First-principles data

Tl2RbCsI4 (P2/m, no. 10), neutral Tl vacancy (V_Tl) (site 2 of 2), 32-atom cell, from the pure elements by r2SCAN meta-GGA => formation enthalpy 2.4 eV
La5P4S (C2/m, no. 12), As incorporated on the P sublattice (As_P) (site 1 of 2), 1 in 12 by DFT (PBEsol) => density of states within about 0.4 eV of the Fermi energy 0.238 states/eV per atom
Cu3AuSr2As4 (P-4m2, no. 115), P incorporated on the As sublattice (P_As) (site 1 of 3), 1 in 16 by HISS => density of states within about 0.4 eV of the Fermi energy 0.267 states/eV per atom
NiMg2Si (P63/mmc, no. 194) by r2SCAN meta-GGA => volume per atom 16 Å^3/atom
BiTi4N2S (P-6m2, no. 187) by PET-OMAD-S (machine-learned potential) => bulk modulus B 145 GPa
Hf3ZrN2 (C2/m) by HSE06 hybrid DFT => density of states within about 0.4 eV of the Fermi energy 0.505 states/eV per atom
gunningite (H2ZnSO5), neutral H vacancy (V_H), 36-atom cell by HSE06 hybrid DFT => mean radial shift ⟨Δr⟩ of the defect's first neighbours (negative if inward) -0.018 angstrom, maximum host-atom displacement 0.768 angstrom
CrInBF6 (P1, no. 1) by r2SCAN meta-GGA => formation energy from the elements -2.6 eV atom⁻¹
chalcopyrite SnCdAs2, Co incorporated on the Cd sublattice (Co_Cd), 1 in 8 by DFT (PBEsol) => substitutional energy 0.9 eV
3R-CuLaO2, Be incorporated on the Cu sublattice (Be_Cu), 25% Be by AM05 => net magnetic moment of the simulation cell (spin only) 0.970 μ_B, largest local magnetic moment (spin contribution) 0.041 μ_B
NbAlO4(110) slab (I41md, no. 109), 9.1 Å film by HSE06 hybrid DFT => CBM depth below vacuum 4.6 eV
ZnCu6O8 (Fm-3m, no. 225) by N12 => density of states within about 0.4 eV of the Fermi energy 0.476 states/eV per atom
GaNbO4 (P2/c) by r2SCAN meta-GGA => volume per atom 11 Å^3/atom [experimental value: GaNbO4 (C2): volume 12.59 Å³/atom (diffraction)]
Ti2Ga2O7 (P21/c, no. 14), neutral O vacancy (V_O) (site 1 of 4), 44-atom cell by HSE06 hybrid DFT => theoretical largest gap near EF 2.735 eV, theoretical electronic gap between occupied and empty levels 2.237 eV
Ti4TaC5 (I4/m, no. 87) by r2SCAN+rVV10 => density of states within about 0.4 eV of the Fermi energy 0.198 states/eV per atom
CuCsBr3 (C2221, no. 20), Ag incorporated on the Cu sublattice (Ag_Cu), 1 in 8 by HSE06 hybrid DFT => substitutional energy 0.2 eV
GaIn3As2Sb2(100) slab (C2/m, no. 12), 20.1 Å film by PET-MAD-S 1.6 (machine-learned potential) => surface energy 0.7 J/m²
RuLi3O4 (P2/c, no. 13), F incorporated on the O sublattice (F_O) (next to 5 Li and 1 Ru), 1 in 16 by HSE06 hybrid DFT => lattice parameter along the a axis 5.108 angstrom, length of lattice vector b 5.828 angstrom, lattice parameter c 5.095 angstrom, average nearest-neighbor distance at the 6-coordinate dopant site 2.110 angstrom, atomic volume change ΔΩ/Ω0 0.250 %
Al3Ag3Co2 (Cm, no. 8) by HSE06 hybrid DFT => theoretical Eg 0.0 eV
Zr6B2CS3 (P-1, no. 2), Cl incorporated on the S sublattice (Cl_S) (site 1 of 2), 1 in 9 by PET-OMat-S (machine-learned potential) => substitutional energy 0.8 eV
NiSi (C2/m, no. 12) by OFR2 => density of states within about 0.2 eV of the Fermi energy 0.306 states/eV per atom, Fermi-surface average of vF 6.584 10⁵ m/s
CaO2 (Immm, no. 71) by AFQMC => cohesive energy 4.588 eV atom⁻¹
Nb2Ta5, slab model of the (101) surface, about 10 Å thick ({710} on the underlying cubic axes), with W for the outermost Ta by DFT (PBEsol) => mean nearest-neighbour distance 2.720 angstrom, thickness between the outermost atoms 8.563 angstrom, nearest-neighbour separation between a substitutional atom and the host film 2.625 angstrom
La2Ni3Si2 (C2/m), (110) surface, 10.4 Å film by r2SCAN+rVV10 => E_vac − EF 3.0 eV